DFT results

| Formula | Symmetry | System | experiment | Functional | Remark | Conduction band minimum below the vacuum level [eV] |
|---|---|---|---|---|---|---|
| CsI (cesium iodide) | - | (001) thin film, t ≈ 12 Å, outermost Cs atoms replaced with Ag | - | rSCAN | - | 5.50 |
| (11-20)-oriented Ga2PAs surface | R3m, rhombohedral | 5.8 Å thick film | - | DFT-PBE | - | 4.81 |
| (11-20)-oriented Na2HCl surface | R-3m, rhombohedral | 7.4 Å thick film | - | DFT-PBE | - | 1.50 |
| LiBiO3 | R-3c | (11-20) surface, 5.4 Å film | - | DFT-PBEsol | - | 6.51 |
| W2MoS6 | Cm | sheet, 2 layers | - | DFT-PBE | doubtful | 3.95 |
| (001)-oriented diamond cubic silicon surface | Fd-3m, cubic | hydrogen-terminated film, 4.1 Å thick | - | hybrid DFT (HSE06) | - | 3.08 |
| (10-10)-oriented wurtzite mercury telluride surface | - | 16.0 Å thick film | HgTe (F-43m): electron affinity 5.5 eV | hybrid DFT (HSE06) | - | 4.45 |
| (110)-oriented zinc-blende gallium antimonide surface | - | 8.6 Å thick film | electron affinity 4.06 eV (single crystal, (110) face, photoelectric threshold minus gap) | DFT-PBEsol | - | 4.04 |
| brizziite (sodium antimonate) | - | (11-20) surface plane, 5.3 Å thick film | - | DFT (LDA) | doubtful: the cells may differ in a second way, such as a distortion that only some of them made, so their differences needn't come from the stated change | 4.63 |
| GaInSb2 | P3m1 | (11-20) surface, 6.6 Å film | - | DFT (LDA) | - | 4.67 |
| Ga8Te3SeS4 | - | sheet | - | WC | doubtful | 3.81 |
| Ta2O5 (tantalum pentoxide) | Cmmm, orthorhombic | (010) surface plane, 13.1 Å thick film | Ta2O5 (phase not stated): electron affinity 3.3 eV | WC | - | 4.76 |
| AlOCl (aluminum oxychloride) | Pmmn, orthorhombic | 2D sheet, 3 ML | - | DFT (r2SCAN) | - | 1.56 |
| Li2GaAlO4 | C2/m | (010) surface, 4.3 Å film | - | DFT (LDA) | - | 3.77 |
| β-gallium(II) sulfide | - | 2D sheet, 2 ML | - | PBE+rVV10L | - | 3.93 |
| (001)-oriented perovskite lanthanum scandate surface | - | 5.6 Å thick film | - | DFT-PBEsol | - | 2.14 |
| GaSe | P63/mmc | (11-20) surface, 7.7 Å film | GaSe (phase not stated): electron affinity 3.35 eV | AM05 | - | 4.07 |
| Sn2SeS3 | P-3m1, trigonal | 2D sheet, 1L | - | vdW-DF-cx | - | 5.26 |
| (001)-oriented α-cristobalite silica surface | - | 15.8 Å thick film | SiO2 (phase not stated): electron affinity 0.9 eV | PBE+D3(BJ) | - | 4.08 |
| LaSO | Cmce | (110) surface, 8.1 Å film | - | DFT (r2SCAN) | - | 1.60 |
| α-SnSe | Pnma | sheet, 1 layer | SnSe (orthorhombic (GeS-type, Pnma)): electron affinity 4.03 eV ((100) face, photoemission plus optical absorption) | DFT (LDA) | - | 3.67 |
| 4H-tin diselenide | - | 2D sheet, 1L | SnSe2 (P-3m1): electron affinity 5.18 eV (n-type) | PBE+D3(BJ) | - | 5.20 |
| (010)-oriented Zn3S2Se surface | Imm2, orthorhombic | 11.6 Å thick film | - | DFT-PBEsol | - | 3.80 |
| GeC | P63/mmc | sheet, 4 layers | - | DFT (LDA) | - | 4.54 |